| Crystal | Space group | Case | Theory | Remark | Result | measured |
|---|---|---|---|---|---|---|
| MnTi2V3 | #166 | - | DFT (LDA) | - | N(E) within ~0.2 eV of EF 1.237 states/eV per atom | - |
| TaV2Mn | Immm | - | TM | - | N(E) within ~0.2 eV of EF 0.728 states/eV per atom; Fermi-surface average of vF 3.950 10⁵ m/s | - |
| Zr2S2SeTe | P3m1 | +1.5% biaxial strain in the (0001) plane | LDA (VWN) | - | N(E) within ~0.2 eV of EF 0.267 states/eV per atom | - |
| MnSb2 | #58 | - | DFT-PBEsol | - | N(E) within ~0.2 eV of EF 0.480 states/eV per atom; electron spin polarization in an energy window around EF -57.16 %; VRH shear modulus G 70.37 GPa; E_Hill 172.2 GPa; largest local magnetic moment (spin contribution) 1.141 μ_B; Poisson's ratio from the Hill-averaged bulk and shear moduli 0.224 | ordered moment 2.7 μB (for Mn, 4 K, powder neutron diffraction) |
| CaLu2NSb | #123 | using the CaLa2SbN cell parameters | DFT-PBEsol | - | N(E) within ~0.2 eV of EF 0.897 states/eV per atom; orientationally averaged unscreened plasma frequency 4.764 eV; in-plane Drude plasma frequency 4.510 eV; c-axis Drude plasma frequency 5.236 eV; orientationally averaged ρλ figure of merit 11.11 10⁻¹⁶ Ω m²; basal-plane ρλ 11.89 10⁻¹⁶ Ω m² | - |
| O4Sr2Ta | #139 | at a pressure of 2 GPa | DFT (LDA) | - | N(E) within ~0.2 eV of EF 0.318 states/eV per atom | - |
| Ag2Au2Ca | #139 | - | WC | - | N(E) within ~0.2 eV of EF 0.355 states/eV per atom | - |
| Au4Ba2GaIn2Zn | #21 | - | DFT (LDA) | - | N(E) within ~0.2 eV of EF 0.567 states/eV per atom | - |
| RhSn2 | #225 | ε_biax = -2% in the (001) plane | DFT-r2SCAN | - | N(E) within ~0.2 eV of EF 0.351 states/eV per atom; Fermi-surface average of vF 8.826 10⁵ m/s; elastic strain energy 7.824 meV/atom; mean biaxial stress (tension positive) -3.115 GPa | - |
| Cu4OS3 | #121 | at a pressure of 5 GPa | TPSS | - | N(E) within ~0.2 eV of EF 0.415 states/eV per atom | - |
| C2HfN2Ti3 | #47 | - | DFT-HSE06 | - | N(E) within ~0.2 eV of EF 0.212 states/eV per atom | - |
| OSn2V6 | #164 | using the Ti6Sn2O cell parameters | DFT (LDA) | - | N(E) within ~0.2 eV of EF 0.878 states/eV per atom | - |
| InPd3 | #221 | ε_biax = -1.5% in the (111) plane | DFT (LDA) | - | N(E) within ~0.2 eV of EF 0.785 states/eV per atom; Fermi-surface average of vF 3.695 10⁵ m/s; elastic strain energy 7.093 meV/atom; mean biaxial stress (tension positive) -5.189 GPa | - |
| AgSn2 | #225 | ε_biax = +1.6% in the (111) plane | MS-B86bl | - | N(E) within ~0.2 eV of EF 0.480 states/eV per atom; Fermi-surface average of vF 10.30 10⁵ m/s; mean biaxial stress (tension positive) 0.000 GPa | - |
| NiZn8 | #139 | - | SOGGA | - | N(E) within ~0.2 eV of EF 0.261 states/eV per atom | - |
| Ta2GeSi3 | Cm | on the lattice of W2GeSi3 | DFT-HSE06 | - | N(E) within ~0.2 eV of EF 0.220 states/eV per atom | - |
| Ni5Sb | #65 | - | optB88-vdW | - | N(E) within ~0.2 eV of EF 1.396 states/eV per atom | - |
| NbTe2Ti2 | #139 | - | HSE06+D3(BJ) | - | N(E) within ~0.2 eV of EF 0.436 states/eV per atom | - |
| Al2FeIr2PtTi2 | #115 | - | DFT (LDA) | - | N(E) within ~0.2 eV of EF 0.398 states/eV per atom; largest local magnetic moment (spin contribution) 0.000 μ_B | - |
| As2SiZn | #160 | ε_biax = +1% in the (11-20) plane | SCAN | - | N(E) within ~0.2 eV of EF 0.113 states/eV per atom | - |
| VTaGe4 | C2/m | - | DFT-r2SCAN | - | N(E) within ~0.2 eV of EF 0.337 states/eV per atom | - |
| 2H-NbS2 | - | uniaxial [11-20] strain of +3%, laterally clamped | rVV10 | - | N(E) within ~0.2 eV of EF 1.013 states/eV per atom; elastic strain energy 9.014 meV/atom; σ (uniaxial, tension positive) 4.623 GPa | - |
| AsBi2N | #123 | using the Y2AsN cell parameters | PBEsol+SOC | - | N(E) within ~0.2 eV of EF 0.240 states/eV per atom | - |
| YGa | Cmcm | on the lattice of YSi | OFR2 | - | N(E) within ~0.2 eV of EF 0.750 states/eV per atom; Fermi-surface average of vF 3.143 10⁵ m/s | - |
| Mo8W | #139 | ε_biax = +3.6% in the (100) plane | DFT-PBEsol | - | N(E) within ~0.2 eV of EF 0.652 states/eV per atom; elastic strain energy 64.61 meV/atom; mean biaxial stress (tension positive) 17.56 GPa | - |
| Pd2PtSn | #123 | (001) plane strained biaxially by -4.5%, remaining dimensions unchanged | rVV10 | doubtful: the average over energy may be far from the value at the Fermi level itself, and can even change the other way | N(E) within ~0.2 eV of EF 0.294 states/eV per atom | - |
| C2NbTi | #160 | using the TiCrC2 cell parameters | DFT-HSE06 | - | N(E) within ~0.2 eV of EF 0.289 states/eV per atom; Fermi-surface average of vF 4.910 10⁵ m/s | - |
| CuHfRuSi2 | #119 | - | optB86b-vdW | - | N(E) within ~0.2 eV of EF 0.649 states/eV per atom | - |
| Cr2Se3 | #167 | - | DFT (LDA) | - | N(E) within ~0.2 eV of EF 0.151 states/eV per atom; electron spin polarization in an energy window around EF 99.48 %; largest local magnetic moment (spin contribution) 3.334 μ_B | Cr2Se3 (R-3): ordered moment 2.6 μB (for Cr, 6.5 K, quoted from the magnetic structure study of Adachi et al.) |
| AuGeSb | P3m1 | on the lattice of AuGeAs | DFT (LDA) | - | N(E) within ~0.2 eV of EF 0.369 states/eV per atom; Fermi-surface average of vF 12.23 10⁵ m/s | - |
| CaMgGe3 | Pmn21 | - | DFT-HSE06 | - | N(E) within ~0.2 eV of EF 0.094 states/eV per atom | - |
| Ag2SnZn | #65 | - | DFT (LDA) | - | N(E) within ~0.2 eV of EF 0.319 states/eV per atom | - |